First-principles data

1. monoclinic K₂Hf₃Se₆ [C2/m, No. 12]: r²SCAN volume 26.9 Å³/atom
2. rhombohedral CdInAsS [R3m, No. 160]: HSE06+D3 volume 26.0 Å³/atom
3. stannite Cu₂ZnSiTe₄ [I-42m, No. 121]: HSEsol volume 25.9 Å³/atom
4. tetragonal SrMg₆Si₂ [P4/mmm, No. 123]: r²SCAN volume 22.6 Å³/atom
5. Heusler Ni₂HfGa: r²SCAN volume 13.6 Å³/atom; vs experiment: volume 13.81 Å³/atom (diffraction)
6. orthorhombic Hf₄C₃O [Cmmm, No. 65]: r²SCAN volume 12.3 Å³/atom
7. tetragonal Li₂ZnSiTe₄ [I-42m, No. 121]: r²SCAN+rVV10 volume 28.4 Å³/atom
8. monoclinic BaGa₂Ge₂O₈ [C2/c, No. 15]: r²SCAN volume 15.8 Å³/atom; vs experiment: volume 15.65 Å³/atom (diffraction)